First-principles data

Boltzmann equation in PET-OMAD (on a structure that the potential relaxed and DFT didn't) run on ScSiAsS2 (Pmn2_1), temperature: 300 finished: Tr(κL)/3 at 300 K (BTE, ML interatomic potential) = 8.30 W/mK, MLIP-BTE lattice thermal conductivity κL in the best-conducting direction at 300 K = 13.10 W/mK, lowest directional lattice thermal conductivity at 300 K from the Boltzmann transport equation with a machine-learning interatomic potential = 3.90 W/mK, κph anisotropy ratio (max/min, 300 K, MLFF + BTE) = 3.37, average lattice thermal conductivity without isotope scattering at 300 K from the Boltzmann transport equation with a machine-learned interatomic potential = 8.40 W/mK, MLIP-predicted mean relative line width of the phonon modes at 300 K from the Peierls-Boltzmann equation = 1.1 %
r2SCAN run on vanadium antimonate (Cc) finished: volume = 12.5 Å^3/atom
r2SCAN+rVV10 run on ZnTe (F-43m) finished: pressure coefficient of the mean refractive index = -3.71 10⁻³ per GPa, stress-optical constant C_max = 32.36 per TPa, maximum acousto-optic figure of merit M2 for longitudinal waves = 11.88 10⁻¹⁵ s³/kg, highest value of the Brillouin figure n⁷p²/(ρv) = 36.0 10⁻⁹ m² s/kg
HSE06 run on AuRbBr2Cl (C2/m) finished: calculated minimum vertical gap between the valence and conduction bands = 0.85 eV
r2SCAN run on PdV4Nb3 (Im-3m), wavelength: 633, thickness: 10 finished: CIELAB chroma C*ab = 7, solar absorptance of a flat surface = 30 %, light transmittance τv of a layer of thickness 10 nm under daylight illumination = 16 %, energy width of the hyperbolic regime = 0.00 eV, polarization contrast in reflectance at 633 nm = 0 points, mean absorption cross section per unit volume of a small sphere in water at wavelengths from 400 to 700 nm = 11.6 μm² per μm³
r2SCAN run on ZnBaAsF (P4/nmm) finished: lattice contribution to the thermal conductivity at 300 K (directional average, single isotope per element, r2SCAN + BTE) = 4.15 W/mK, 4-phonon to total scattering rate ratio for heat-carrying modes (phonon BTE, r2SCAN, 300 K) = 7 %
r2SCAN+D4 run on cuprous sulfide (P42_12) finished: formation energy from the elements = -0.17 eV per atom; vs measured: Cu2S (phase not stated): formation enthalpy = -79.5 kJ/mol, or -0.275 eV/atom
HSE06 run on PbBaNa2 (Pmmn) finished: calculated VBM–CBM gap = 0.00 eV
a calculation of effective masses (r2SCAN on HSE06's structure, without spin-orbit coupling) run on rhombohedral lanthanum aluminum oxide (R-3c) finished: average hole effective mass = 1.80 m0, electron density-of-states effective mass = 1.32 m0, lightest principal electron mass = 0.84 m0, electron effective mass in the heaviest direction = 0.86 m0, splitting between the lowest and next conduction bands at the conduction band minimum = 0.00 eV, hole density-of-states effective mass = 5.65 m0
r2SCAN, from the optical spectrum run on CsRh2P2 (I4/mmm) finished: ωp,intra = 3.38 eV
r2SCAN+D4 run on Sb2O6S (P2_12_12) finished: volume = 15.1 Å^3/atom
r2SCAN+rVV10 run on Cu2SrLi2P2 (R-3m) finished: formation energy from the elements = -0.78 eV per atom
r2SCAN+rVV10 run on TlLiI2 (P6_3/mmc) finished: calculated VBM–CBM gap = 2.10 eV
r2SCAN+rVV10 run on strontium borophosphate (P3_121) finished: formation energy from the elements = -2.96 eV per atom
r2SCAN run on PtNaAs (P2_13) finished: volume = 22.4 Å^3/atom
PBEsol run on IrLaP (P2_13) finished: theoretical density = 9.81 g/cm³, D(EF) = 0.47 per eV per atom
r2SCAN+rVV10 run on CsSbSe2 (C2/c) finished: formation energy from the elements = -0.81 eV per atom
PBE run on A15 GaNb3 finished: volume = 17.4 Å^3/atom; vs measured: volume = 17.21 Å³/atom (diffraction)
an independent-particle absorption spectrum (r2SCAN, shifted to HSE06's gap) run on VBO4 (I4_1/amd) (remark: by direct transitions alone, 0.21 eV above the indirect gap) finished: absorption onset (α = 1 μm⁻¹) = 2.60 eV
r2SCAN run on Tl2O (R-3m) finished: theoretical density = 9.83 g/cm³, energy relative to competing phases = -92 meV/atom, E_coh per atom = 3.00 eV per atom; vs measured: density = 10.36 g/cm³ (rhombohedral), cohesive energy = 2.69 eV per atom (heats of formation)
anisotropic Eliashberg theory in PBEsol run on In2La (Imma) finished: superconducting transition temperature from anisotropic Eliashberg theory = 0.4 K
rev-vdW-DF2 run on SrNF (P-3m1) finished: volume = 17.1 Å^3/atom
r2SCAN run on Li2AgSn (F-43m) finished: net spin moment = 0.00 μ_B/atom
HSE06 run on chalcopyrite ZnSnP2 (I-42d) finished: formation energy from the elements = -0.26 eV per atom; vs measured: formation enthalpy = -86.6 kJ/mol, or -0.224 eV/atom